Simulation summary

Zr₃Au₂ (I4/mmm, no. 139) | PBEsol (remark: without LO-TO splitting) | ω_max(Γ) 209 1/cm
Sn₂HgZn₂Se₅ (R3m, no. 160) | r2SCAN | mass density 5.452 g cm⁻³ | average nearest-neighbor distance ⟨dNN⟩ 2.590 Å | length of lattice vector a 4.050 Å | cell length c 62.00 Å | ⟨dNN⟩ (Sn site, 4-fold coordination) 2.994 Å
C₇H₃IN₄ (P2₁, no. 4) | rVV10 | volume per atom 12.9 Å³/atom; vs expt.: volume 13.22 Å³/atom (100 K, diffraction)
C₆HBr₂N₃O₆ (C2, no. 5), pressurized to 4.5 GPa | r2SCAN+D3(BJ) | softest optical mode frequency at q = 0 (negative if unstable) 52.20 1/cm
MnTi₂Se₄ (C2/m, no. 12), FM configuration | WC | volume per atom 19.3 Å³/atom
Zr3AlO (Cmcm), +1% biaxial strain in the (001) plane | r2SCAN | length of lattice vector a 3.424 Å | b 11.54 Å | cell length c 8.834 Å | mass density 6.024 g cm⁻³ | average nearest-neighbor distance ⟨dNN⟩ 2.411 Å | minimum first-shell distance around Al 2.836 Å
ZrSn (Cmcm, no. 63) | PET-OMat-S (machine-learned potential) | formation energy from the elements -0.46 eV atom⁻¹
MoCoSi4 (R-3m) | r2SCAN | volume per atom 14.1 Å³/atom
Ta₂VS₆ (P3̄1m, no. 162) | rev-vdW-DF2 | mass density 5.982 g cm⁻³ | average nearest-neighbor distance ⟨dNN⟩ 2.417 Å | length of lattice vector a 5.768 Å | cell length c 5.831 Å | ⟨dNN⟩ (V site, 6-fold coordination) 2.406 Å
Cd₆S₂SeTe₃ (Cm, no. 8), biaxially strained by -2% in the (001) plane | evGW0@r2SCAN | theoretical bandgap energy 1.23 eV
HfSeCl₂ (R3m, no. 160) | RPA@r2SCAN | formation energy from the elements -1.14 eV atom⁻¹
molybdenum hemicarbide (Pnma, no. 62) | PBEsol | reflectance at 589 nm 52.23 % | index of refraction at 589 nm 3.617 | index of refraction at 193 nm 1.812
Ca₂Hg₃Cu₂ (C2/m, no. 12) | r2SCAN | volume per atom 21.6 Å³/atom
Zr₃As₄ (I4̄3d, no. 220) | r2SCAN | average DOS within approximately ±0.4 eV of the Fermi level 0.209 states/eV per atom
ScGe₂BiTe₅ (P3m1, no. 156), biaxially strained by -3% in the (0001) plane | r2SCAN+rVV10 | length of lattice vector a 4.104 Å | cell length c 17.62 Å | mass density 6.702 g cm⁻³ | average nearest-neighbor distance ⟨dNN⟩ 2.910 Å | minimum first-shell distance around Bi 2.987 Å | maximum first-shell bond length around bismuth 3.321 Å
Hf₂WPt (P4/mmm, no. 123) | BEEF-vdW | Debye temperature from elastic constants 257.2 K
xenon(IV) fluoride (I4/m, no. 87), pressurized to 8 GPa | rVV10 | volume per atom 12.8 Å³/atom
Rb2Li2ZrS4 (C2) | mBEEF (remark: doubtful: it includes the strain energy of another functional's geometry) | total energy with respect to the C222 configuration with 100% unlike-atom pairs 123.5 meV atom⁻¹
Sr3Li2Zn2Sb4 (P-3m1) | PBEsol | B0 40 GPa
Ba₂SrMgTe₄ (P2/m, no. 10) | r2SCAN | ⟨dNN⟩ (Mg site, 6-fold coordination) 3.168 Å
rock-salt hafnium(III) nitride | rev-vdW-DF2 | volume per atom 11.4 Å³/atom; vs expt.: volume 11.53 Å³/atom (diffraction)
CsRbNiH₄ (I4̄m2, no. 119) | HSE06 | theoretical minimum direct energy gap 2.912 eV
C20H20AsF6O4S12 (P-1), at 1 GPa | rVV10 | average DOS within approximately ±0.4 eV of the Fermi level 0.069 states/eV per atom
dimolybdenum nitride (P4₂/mnm, no. 136) | r2SCAN-L | formation energy from the elements -0.26 eV atom⁻¹; vs expt.: Mo2N (phase not stated): formation enthalpy -19.5 kcal/mol, or -0.282 eV/atom (298.15 K, combustion calorimetry)